DFT results

Q: What does GW (G0W0 from PBE) give for zinc-blende GeC (F-43m)?
A: The calculated bandgap is 2.3 eV.

Q: What does PBE give for RuIrGeSi (P4mm)?
A: The ΔHf is -0.3 eV per atom.

Q: What does PBEsol give for HfRhGe (P-62m)?
A: The density is 12.24 g/cm3, the average distance from each atom to its closest neighbor is 2.594 Å, the cell length a is 6.540 Å, the length of lattice vector c is 3.891 Å and the mean distance between the hafnium site and the 11 closest atoms is 2.909 Å.
In experiments on it, a = 6.591, c = 3.882 Å (X-ray powder diffraction).

Task: estimate the PBE result for ordered Zr0.25Ti0.75Si (Pm) (under biaxial strain of +2.4% in the (100) plane).
Answer: maximum distance from Si to its first-shell neighbors 2.891 Å and ε⊥ (normal to the (100) plane) -1.228 %

Task: estimate the PBE result for BaNi2AsSb (I4mm).
Answer: N(E) within ~0.2 eV of EF 0.701 states/eV per atom

Task: estimate the LDA result for PtNiSi2 (P4mm) (+1% [100] uniaxial strain).
Answer: N(E) within ~0.2 eV of EF 0.270 states/eV per atom and mean Fermi velocity ⟨vF⟩ 5.560 10⁵ m/s

Task: estimate the PBE+D3(BJ) result for ordered W0.25Mo0.75S0.75Se1.25 (P3m1) (under biaxial strain of -3% in the (0001) plane).
Answer: cell length a 3.133 Å, length of lattice vector c 25.27 Å, density 7.446 g/cm3, average distance from each atom to its closest neighbor 2.449 Å, d_min(Se–first shell) 2.502 Å and maximum distance from Se to its first-shell neighbors 2.520 Å

Task: estimate the PBE0 result for ordered In0.5Ga0.5P (P3m1) (under biaxial strain of -3% in the (0001) plane).
Answer: calculated direct band gap 2.423 eV
Experiment gives unstrained In0.5Ga0.5P (alloy, F-43m) a band gap of 1.9 eV (295 K).